Computed values

Crystal; Space group; Case; Functional; Remark; Result; measured
NpCuNO; P4/nmm; -; GGA-PBEsol; -; "density 12.02 g/cm³; mean nearest-neighbor separation 2.215 Å; a-axis length 3.449 Å; unit-cell parameter c 7.677 Å; mean distance d_avg of the 4 nearest atoms from the N site 2.195 Å"; -
CuHg2GaSe3S; Cm; -; HSE06; -; computed direct gap E_g,dir 0.572 eV; -
C6H5N3OS; P2_1, monoclinic; -; r2SCAN+D3(BJ); doubtful: two programs disagree under rVV10; lattice parameter b 3.721 Å; -
HfVMo2N4; P3m1; +1% biaxial strain in the (0001) plane; r²SCAN; -; out-of-plane strain normal to (0001) -0.582 %; -
Ag2AuCu5; Imma, orthorhombic; -; GGA-PBEsol; -; formation energy per atom 0.04 eV atom⁻¹; -
MgV3N; Pm-3m, cubic; -; HSE06; -; "N(E) within ~0.2 eV of E_F 0.369 states/eV per atom; spin polarization near E_F 20.83 %; largest atomic spin magnetic moment 1.313 μB"; -
Rh2AgGe; P4/mmm, tetragonal; P4/mmm atomic arrangement with 33% mixed pairs; SevenNet-l3i5 (machine-learned potential); -; total energy with respect to the Fm-3m-ordered phase -72.69 meV/atom; -
V5Ru4Co; P4/mmm, tetragonal; (001) in-plane biaxial strain of -2.25%; SCAN+rVV10; -; magnetization M 0.51 μ_B/atom; -
Ba3SrGe2O6; P-3m1, trigonal; (10-10) in-plane biaxial strain of -2%; r²SCAN; -; "m_h* (harmonic average over directions) 1.145 m₀; strain energy 4.769 meV/atom; average in-plane stress (tensile positive) -2.114 GPa"; -
FeSbO4; I41md; +2.4% biaxial strain in the (001) plane; MVS; -; magnetization M 0.00 μ_B/atom; -
C6H4F8N2O6; P-1; -0.8% biaxial strain in the (100) plane; HISS; -; computed direct gap E_g,dir 7.341 eV; -
La4SiSbS2; Imma; -; SevenNet-0 (machine-learned potential); -; volume 28.9 Å3/atom; -
TiFeN; P4/nmm; -; rMS-RPBEl; -; magnetization M 0.80 μ_B/atom; -
dicalcium stannate; Pbam, orthorhombic; (010) in-plane biaxial strain of -1.5%; HSE06; -; "a-axis length 5.660 Å; lattice parameter b 9.907 Å; unit-cell parameter c 3.217 Å; density 4.839 g/cm³; mean nearest-neighbor separation 2.142 Å; d_min(O–first shell) 2.033 Å"; Ca2SnO4 (Pbam): a = 5.754, b = 9.702, c = 3.266 Å (diffraction, on the paper's own axes)
VRh8; I4/mmm; at 3 GPa; r2SCAN+SOC; -; volume 13.5 Å3/atom; -
Cr2Ru3Al; P4/mmm; -; GGA-PBEsol; -; "a-axis length 2.909 Å; unit-cell parameter c 9.073 Å; density 9.391 g/cm³; mean nearest-neighbor separation 2.535 Å"; -